When K2NaCuCl5 (space group Cmc21) is calculated with r2SCAN+U+rVV10, the atomic volume is 24.5 Å^3/atom.
When trigonal strontium mercury neptunium iodide SrHgNpI6 (space group P312, No. 149) is calculated with r2SCAN+rVV10, the atomic volume is 46.3 Å^3/atom.
When La2Rh5Cu5 (space group Pmmm) is calculated with r²SCAN, the atomic volume is 16.3 Å^3/atom.
We ran r2SCAN+rVV10 on triclinic C6H8F5NS (space group P-1, No. 2) and found that its atomic volume is 9.7 Å^3/atom. In experiments on it, the volume is 10.81 Å³/atom (153 K, diffraction).